DFT results

[MACE-MPA-0 (machine-learned potential)] HfTi2VN4 [Cm]: volume per atom = 10 Å3/atom
[PET-OMat-S+D3(BJ) (machine-learned potential)] C4H5F3O3 [P-1], at 1.5 gigapascals: volume per atom = 9 Å3/atom [measured: C4H5F3O3 (P-1) at ambient pressure: volume 9.98 Å³/atom (100 K, diffraction)]
[PET-MAD-S 1.6 (machine-learned potential)] Hf5TaAg2 [P-4m2], -1.2% uniaxial strain along [001]: volume per atom = 20 Å3/atom
[DFT (PBEsol)] LaPt4Si [Cmmm]: volume per atom = 18 Å3/atom
[HISS] ordered LaGe0.25Si0.75 [Pmm2]: volume per atom = 26 Å3/atom
[PET-MAD-S 1.6 (machine-learned potential)] TiPd2Cu4 [C2/m]: volume per atom = 13 Å3/atom
[DFT (r2SCAN)] Hf6Ga2B [P4/mmm]: volume per atom = 19 Å3/atom
[DFT (PBEsol)] Pd5Si [Cmmm]: volume per atom = 14 Å3/atom
[r2SCAN+rVV10] CoRuCuAl2 [P4mm]: volume per atom = 12 Å3/atom
[DFT (r2SCAN)] Eu3HgSTe3 [R3m], (11-20) in-plane biaxial strain of +1%: volume per atom = 32 Å3/atom
[DFT (LDA)] Mg2Ga2Te2Se3 [P-3m1]: volume per atom = 25 Å3/atom
[DFT (PBEsol)] Hf3ZrPd4Ge4 [Cm], ε_[100] = -0.5%, uniaxial: volume per atom = 17 Å3/atom
[DFT (r2SCAN)] Rb3NbO4 [I-42m], (100) in-plane biaxial strain of +1.5%: volume per atom = 25 Å3/atom
[hybrid DFT (HSE06)] ZnHgSSe [P3m1]: volume per atom = 25 Å3/atom
[DFT (PBEsol)] ScPd4ZnGa2 [Immm]: volume per atom = 15 Å3/atom
[DFT (r2SCAN)] Y2Cu3Al [R-3m]: volume per atom = 18 Å3/atom